Task: estimate the GGA-PBEsol result for monoclinic scandium indium aluminum nitride (Sc2InAlN4) in P2/m ([100]–[010] shear strain: +1.8%).
Answer: ⟨dNN⟩ 2.172 angstrom, shortest center-to-vertex distance in the Al coordination polyhedron 2.130 angstrom and longest Al–neighbour distance in the first coordination sphere 2.194 angstrom

Task: estimate the HSE result for Pb2ZrTiO6 in Amm2.
Answer: theoretical smallest valence-to-conduction band gap at the same k-point 3.656 eV

Q: What does r²SCAN give for tetragonal MoNiO6Sr2 (uniaxial strain ε = +3% along [100])?
A: The largest local spin magnetic moment μ_spin is 1.675 μ_B.
In the lab, MoNiO6Sr2 (I4/m) shows an ordered moment of 1.88 μB (for Ni, at 20 K, by neutron diffraction, on a powder).

Q: What does PET-OMat-S (machine-learned potential) give for trigonal C5Si4Ta in P3m1?
A: The K0 is 198 GPa.

Task: estimate the GGA-PBE result for rhombohedral AlAsInSb in R3m (using the GaAlAsSb cell parameters) (remark: doubtful).
Answer: electronic density of states near the Fermi level (within about 0.2 eV) 0.045 states/eV per atom

Q: What does LDA give for trigonal ordered Ga0.75Al0.25As in P3m1 (under an applied pressure of 3 GPa)?
A: The V/N is 21.4 Å^3/atom.

Q: What does PET-OMat-S (machine-learned potential) give for Au5Zn in R32?
A: The K0 is 124 GPa.

Task: estimate the LDA (VWN) result for tetragonal ordered CdSe0.5S0.5 in P4/mmm (remark: doubtful).
Answer: electronic density of states near the Fermi level (within about 0.4 eV) 0.154 states/eV per atom